Calculated properties

cubic CTe₂ (carbon ditelluride) [Pa3̄] was studied in MGGAC, where its calculated bandgap energy equals 1.53 eV.
Within PBEsol, trigonal KNiGaF₆ [P312] (spins parallel) is found to have a calculated bandgap energy of 1.69 eV.
Within DD-RSH-CAM, orthorhombic C₅H₃I₂N [Fmm2] is found to have a calculated bandgap energy of 5.41 eV.
Within HSE06, tetragonal Pb₂Cd₂SnS₅ [I4mm] (+1% biaxial strain in the (110) plane, other dimensions held) is found to have a calculated bandgap energy of 0.73 eV.
Within HSEsol, rhombohedral ScGe₃O₆H₃ [R3m] is found to have a calculated bandgap energy of 2.95 eV.
Within PBEsol, tetragonal Ba₂TcSe₄ [I4/mmm] (+1.2% biaxial strain in the (100) plane) is found to have a calculated bandgap energy of 0.00 eV.
YCoC [P42/mmc] was studied in HSE06, where its calculated bandgap energy equals 0.00 eV. Experimentally, it has a band gap of 0 eV (a metal, no gap).
Au2GeSe3 [Cc] was studied in PBEsol, where its calculated bandgap energy equals 0.50 eV.
Within WC, orthorhombic YB [Cmcm] is found to have a calculated bandgap energy of 0.00 eV.
Within WC, monoclinic Si₃C₄ [C2/m] (+4.5% shear strain between [100] and [010]) is found to have a calculated bandgap energy of 0.41 eV.
scotlandite (lead(II) sulfite) (+1.2% shear strain between [010] and [100]) was studied in HSE06@PBE, where its calculated bandgap energy equals 4.36 eV.
cubic Fe₈Co₄SnGe₃ [P4̄3m] was studied in HSE06, where its calculated bandgap energy equals 0.00 eV.
trigonal ScGaAlN₃ [P3m1] was studied in GW (G0W0@PBE), where its calculated bandgap energy equals 2.55 eV.
Within HSE06+D3(BJ), triclinic C₁₆H₁₅ [P1̄] (at 2 GPa) (remark: doubtful: the cell isn't fully relaxed) is found to have a calculated bandgap energy of 1.75 eV.
Within r²SCAN, Pd3Cd [Pm-3m] (on the lattice of Pd3In) is found to have a calculated bandgap energy of 0.00 eV.
Within HSE06, antiperovskite Sr₃GeO [Pnma] is found to have a calculated bandgap energy of 0.86 eV.
hexagonal Hf₃Pt₂NiAl₃ [P6̄2m] (+2.4% uniaxial strain along [0001]) was studied in MS2, where its calculated bandgap energy equals 0.00 eV.
Within HSE06, triclinic Au₄Al₅ [P1̄] is found to have a calculated bandgap energy of 0.00 eV.
Within optB86b-vdW, C4H3BrN2 [P21/c] (at 3 GPa) is found to have a calculated bandgap energy of 2.71 eV.
Al2B2P3Sb [P3m1] was studied in HISS+SOC, where its calculated bandgap energy equals 0.00 eV.
Ga2In5As2Sb5 [R3m] was studied in MS-B86bl, where its calculated bandgap energy equals 0.00 eV.
monoclinic ZrSnS₄ [C2/m] (on the lattice of ZrTiS4) was studied in rev-vdW-DF2, where its calculated bandgap energy equals 0.00 eV.
Within HSE06, rhombohedral CsInI₃ [R3̄] (+1.5% biaxial strain in the (0001) plane) is found to have a calculated bandgap energy of 0.00 eV.
RbKC2O2 [Cmcm] (-3% uniaxial strain along [010]) was studied in HSE06, where its calculated bandgap energy equals 3.51 eV.
rhombohedral Cs₃Rb₂CuSbAs [R3m] was studied in LC-ωPBE, where its calculated bandgap energy equals 5.76 eV.
orthorhombic FeRhPt₄ [Amm2] (on the lattice of FeRhNi4) was studied in SCAN, where its calculated bandgap energy equals 0.00 eV.
Within LAK, CuAu-I-type PtMn (remark: doubtful: it relaxed to a cell whose proportions differ from the given one's by over 8%) is found to have a calculated bandgap energy of 0.00 eV. Measurements on it find a band gap of 0 eV (metallic, no gap).
Within evGW0@r2SCAN, monoclinic Bi₂Si₂O₇ [C2/m] (-0.5% biaxial strain in the (001) plane) is found to have a calculated bandgap energy of 4.07 eV.
tetragonal SnGe₂SiO₈ [P4̄] was studied in PBE0-1/3, where its calculated bandgap energy equals 6.68 eV.
Within vdW-DF-C09, trigonal CoNi₃Au₃In₃ [P3m1] is found to have a calculated bandgap energy of 0.00 eV.
Within HSEsol, 1T-palladium diselenide (-1% uniaxial strain along [1-100]) is found to have a calculated bandgap energy of 0.00 eV. In the lab, PdSe2 (orthorhombic, Pbca) shows a band gap of 0.4 eV (polycrystal, thermal gap, p-type).
rhombohedral CrAs₂Se₆ [R3] (+0.8% biaxial strain in the (0001) plane) was studied in HSEsol, where its calculated bandgap energy equals 0.00 eV.